ScSbSTe2 (Cm), nanosheet, 2 layers / DFT-PBE / theoretical band gap 0.00 eV
(110) Sn7S2Se5 surface (C2/m), 8.1 Å film / DFT-PBE / theoretical band gap 0.66 eV
ordered MoS0.5Se1.5 (Pmn21), nanosheet, 2 layers / PBE+D3(BJ) / theoretical band gap 1.05 eV
Ni5CuAl6 (Cmmm) / r2SCAN+rVV10 / theoretical band gap 0.00 eV
LiMgN (Pnma) / DFT-PBE / theoretical band gap 2.39 eV; vs measured: LiMgN (alloy, Fm-3m): band gap = 3.3 eV
Zr2Al (I4/mcm) / DFT-r2SCAN / theoretical band gap 0.00 eV; vs measured: Zr2Al (phase not stated): band gap = 0 eV (metallic, no gap)
(11-20) GaAl2PAs2 surface (P3m1), 4.0 Å film / DFT-PBEsol / theoretical band gap 1.82 eV
(110) LiPd2Sb surface (Fm-3m), 11.3 Å film / WC / theoretical band gap 0.00 eV